HSE06 predicts that PdI₂Br₂ [Cmmm, No. 65] has a calculated electronic band gap of 0.0 eV.
r²SCAN+rVV10 predicts that Cs$_{2}$CuF$_{4}$ [Cmce] has a density ρ of 5.11 g cm⁻³, a formation energy with respect to competing phases of -42 meV atom⁻¹ and a cohesion energy of 3.92 eV atom⁻¹.
r²SCAN+rVV10 gives gamma-bromoform (CHBr$_{3}$) a density ρ of 3.63 g cm⁻³, a formation energy with respect to competing phases of 144 meV atom⁻¹ and a cohesion energy of 2.86 eV atom⁻¹.
r2SCAN predicts that MgIn$_{3}$ [Pm$\bar{3}$m] has a formation energy from the elements of -0.1 eV atom⁻¹.
r2SCAN predicts that Ce$_{3}$Y$_{4}$O$_{12}$ [R3] has an average volume per atom of 14 Å³/atom.
r²SCAN+U+rVV10 predicts that MnPdCl$_{6}$ [P$\bar{3}$1m] (remark: the magnetic order is undecided) has a largest atomic magnetic moment of 4.45 μ_B, a μ$_{0M}$ of 0.00 T and a magnetic energy difference ΔE = E$_{other}$ − E$_{FM}$ (lowest-energy other order) of 0.0 meV per magnetic atom.
r²SCAN+U+rVV10 gives K$_{2}$CoO$_{3}$ [Cmcm] an average volume per atom of 18 Å³/atom.
PBE gives tetragonal AgInS$_{2}$ a net magnetization of 0.0 μ_B/atom.
In the lab, TlCl (Pm-3m) shows a band gap of 3.2 eV (single crystal, luminescence excitation spectra). DD-RSH-CAM with spin-orbit coupling gives CsCl-type TlCl a calculated electronic band gap of 2.7 eV.
PBE0 predicts that KN$_{3}$ [P3$_{1}$21] has a calculated electronic band gap of 6.8 eV.
r²SCAN+rVV10 predicts that ordered RbMgAs$_{0.5}$P$_{0.5}$ [Amm2] has a density ρ of 3.16 g cm⁻³, a formation energy with respect to competing phases of 52 meV atom⁻¹ and a cohesion energy of 2.75 eV atom⁻¹.
r²SCAN+rVV10 predicts that GdSbTe [P4/nmm] has a largest atomic magnetic moment of 7.07 μ_B, a μ$_{0M}$ of 0.00 T, a Fermi-level spin polarization magnitude of 0.0 % and a magnetic energy difference ΔE = E$_{other}$ − E$_{FM}$ (lowest-energy other order) of -6 meV per magnetic atom.
Experimentally, CuGaSe2 (I-42d) has a band gap of 1.7 eV (chalcopyrite). PBE predicts that chalcopyrite CuGaSe$_{2}$ has a calculated electronic band gap of 0.0 eV.
PBE gives MnVO$_{3}$ [R3c] a net magnetization of 0.0 μ_B/atom.
PBE gives BaMg2Pb2 [P4/nmm] a shear modulus of 17 GPa and an elastic modulus of 43 GPa.
r²SCAN+U gives KVO$_{2}$ [I$\bar{4}$2d] a density ρ of 3.23 g cm⁻³ and a formation energy with respect to competing phases of 79 meV atom⁻¹.
r2SCAN predicts that RbTh2Se6 [Immm] has a density ρ of 6.28 g cm⁻³, a cohesion energy of 4.79 eV atom⁻¹ and a total density of states (TDOS) at E$_{F}$ of 0.08 per eV per atom.
r²SCAN+U gives Ra3BaCo4O12 [Pmm2] a calculated electronic band gap of 1.3 eV.
r2SCAN gives LiGeBO$_{3}$ [P$\bar{1}$] an average volume per atom of 12 Å³/atom.
PBE gives YOsSi [P4/nmm] a formation energy from the elements of -0.7 eV atom⁻¹.
HSE06 predicts that Lu$_{3}$InO$_{6}$ [R3] has a formation energy from the elements of -3.1 eV atom⁻¹.
r²SCAN+U predicts that CoFeF$_{7}$ [Imma] has a density ρ of 3.38 g cm⁻³ and a formation energy with respect to competing phases of 24 meV atom⁻¹.
Measurements on SrAgAs (P63/mmc) find a volume of 24.55 Å³/atom (diffraction). r2SCAN gives SrAgAs [P$\bar{6}$m2] an average volume per atom of 25 Å³/atom.
PBEsol+U+V gives Sr$_{4}$MnO$_{5}$ [C2/m] (element: Mn) a mean linear-response U of 6.28 eV, a mean extended Hubbard parameter V for metal–ligand pairs (linear response) of 0.96 eV and a d-orbital contribution to the valence band maximum from PBEsol+U+V of 22 %.
r²SCAN+rVV10 gives Ba$_{2}$Ca$_{2}$P$_{2}$O [I4/mmm] a formation energy with respect to competing phases of -67 meV atom⁻¹.
r2SCAN gives Eu2TeF2 [I4/mmm] a net magnetization of 2.8 μ_B/atom.
When La2GeI2 (P-3m1) is measured, the volume is 37.29 Å³/atom (diffraction). PBE gives La$_{2}$GeI$_{2}$ [P$\bar{3}$m1] an average volume per atom of 41 Å³/atom.
r²SCAN+D4 predicts that As₂TeSeS [P1, No. 1] has a formation energy from the elements of -0.1 eV atom⁻¹.
r2SCAN gives Cs$_{2}$KFe$_{3}$F$_{12}$ [C2/m] a formation energy from the elements of -2.8 eV atom⁻¹.
HSE06 predicts that Eu$_{2}$ON [P4/mmm] has a net magnetization of 3.2 μ_B/atom.
r²SCAN+rVV10 predicts that BiMnSe$_{2}$Cl [C2/m] has a largest atomic magnetic moment of 4.43 μ_B, a μ$_{0M}$ of 0.00 T and a magnetic energy difference ΔE = E$_{other}$ − E$_{FM}$ (lowest-energy other order) of -26 meV per magnetic atom.
HSE06 predicts that RaBaHf$_{2}$O$_{6}$ [Fm$\bar{3}$m] has a calculated minimum direct energy gap of 5.20 eV, a density ρ of 9.18 g cm⁻³ and a formation energy with respect to competing phases of 1 meV atom⁻¹.